Calculated properties

According to r2SCAN+D3, rubidium metaborate (space group R-3c) has an E_form of -2.47 eV atom⁻¹. Measurements on RbBO2 (R-3c) find a formation enthalpy of -971 kJ/mol (298 K).
According to HISS, pyrochlore Sn2Ta2O7 (using the r²SCAN-relaxed structure) has a calculated direct gap Eg^dir of 2.80 eV.
At the PBE0 level, Ru2TiGe (space group Fm-3m) shows a calculated band gap of 1.29 eV.
At the PBEsol, at 300 K with vibrations, on the crystal relaxed again in that level, lutetium nickel borocarbide (space group I4/mmm) shows a cell volume per atom of 10.4 Å³ per atom.
At the r2SCAN, at 300 K with vibrations level, stolzite (PWO) shows a cell volume per atom of 15.3 Å³ per atom. Measurements on it find a volume of 14.89 Å³/atom (diffraction).
According to r²SCAN, titanium tin carbide MAX phase has a lattice constant a of 3.163 angstrom and a unit-cell parameter c of 13.737 angstrom. In the lab, it shows a = 3.163, c = 13.675 Å.
According to r2SCAN with independent particles and HSE06's gap, where absorption reaches 1 per μm, Rb2Cu2TiS4 (space group P42/mcm) (on the r2SCAN structure) (remark: by direct transitions alone, 0.44 eV above the indirect gap) has a calculated Eg,opt of 3.07 eV. Measurements on it find a band gap of 2.19 eV (optical absorption).
According to rVV10, lanthanum copper oxyselenide (space group P4/nmm) has an E_form of -2.08 eV atom⁻¹.
According to HSEsol, alpha-tin (space group Fd-3m) has a νTO(Γ) of 199 cm⁻¹ and a wavenumber of the LO mode at the zone centre of 199 cm⁻¹. Experimentally, it has a zone-centre TO phonon of 196 cm⁻¹ (α (diamond structure), 298 K, degenerate with LO) and a zone-centre LO phonon of 200 cm⁻¹ (298 K, semiconducting form).
At the r2SCAN with independent particles and HSE06's gap, where absorption reaches 1 per μm level, triclinic copper(II) tungstate (space group P-1) (using the r²SCAN-relaxed structure) (remark: by direct transitions alone, 0.07 eV above the indirect gap) shows a calculated Eg,opt of 3.59 eV. Measurements on CuWO4 (P-1) find a band gap of 2.3 eV (triclinic, wolframite-related, 300 K, optical absorption).
At the r2SCAN+D3 level, iridium shows a longitudinal wave velocity vl of 5.64 km/s, a vT of 3.30 km/s and a characteristic Debye temperature Θ of 451 K. Experiment gives Ir (Fm-3m) a longitudinal speed of sound of 5.416 km/s (cubic, 0 K), a transverse speed of sound of 3.29 km/s (polycrystal) and a Debye temperature of 420 K (cubic).
At the vdW-DF2 level, rock-salt europium(II) sulfide (space group Fm-3m) (remark: without LO-TO splitting) shows an ω_max(Γ) of 176 cm⁻¹. When it is measured, the zone-centre TO phonon is 186.5 cm⁻¹ (cubic, 2 K, IR measurement).
According to optB86b-vdW, orthorhombic cesium lead tribromide (remark: it relaxed far from the starting structure) has an isotropic shear modulus of 6.67 GPa, a polycrystalline Young's modulus E of 17.8 GPa, an effective isotropic Poisson ratio of 0.333, an elastic stiffness coefficient c11 of 31.1 GPa, an elastic stiffness coefficient c12 of 13.3 GPa and an elastic stiffness coefficient c13 of 17.6 GPa. Measurements on it find a Young's modulus of 15.8 GPa.
At the DD-RSH-CAM with spin-orbit coupling level, indium(III) phosphide (geometry: r2SCAN-rVV10) shows a calculated direct gap Eg^dir of 1.42 eV. When it is measured, the band gap is 1.42 eV.
According to vdW-DF2, Co2Si (space group Pnma) has a magnetic moment per atom of 0.27 μB/atom.
According to r2SCAN+D3, Mn4Nb2O9 (space group P-3c1) (remark: D3 may have made this false; in its own antiferromagnetic order) has a magnetic moment per atom of 0.00 μB/atom.
At the BLYP level, B2 HfRu shows a magnetic moment per atom of 0.00 μB/atom.
At the AM05 level, double hexagonal close-packed lanthanum shows a bulk modulus of 25 GPa. In the lab, it shows a bulk modulus of 28 GPa (hexagonal).
At the B3LYP level, KBaB5O9 (space group P2_1/c) shows a calculated direct gap Eg^dir of 6.87 eV.
At the GGA-PBEsol level, B2 ZrIr shows a magnetic moment per atom of 0.00 μB/atom.
At the HSE06+D3 level, beta-lithium gallium oxide shows a calculated band gap of 5.20 eV. When LiGaO2 (Pna21) is measured, the optical gap is 5.6 eV (at an unstated temperature, on a sample made by ion exchange).
At the MS2 level, NaTl-type LiIn shows an isotropic shear modulus of 13.5 GPa, a polycrystalline Young's modulus E of 36.4 GPa, an effective isotropic Poisson ratio of 0.346, an elastic stiffness coefficient c11 of 43.8 GPa, an elastic stiffness coefficient c12 of 37.2 GPa and an elastic stiffness coefficient c13 of 37.2 GPa. As measured, LiIn (Fd-3m) has a C11 of 56 GPa and a C12 of 41.69 GPa (single crystal, 293 K, ultrasonic).
At the r2SCAN+U level, crednerite CuMnO2 shows a cell volume per atom of 11.6 Å³ per atom. In the lab, it shows a volume of 11.38 Å³/atom (diffraction).
According to optB86b-vdW, orthorhombic potassium cyanide (space group Pmmn) has a lattice constant a of 4.142 angstrom, a b-axis lattice constant of 6.043 angstrom and a unit-cell parameter c of 5.300 angstrom. In the lab, it shows a = 4.187 Å (45 K, time-of-flight neutron powder diffraction, on the paper's own axes).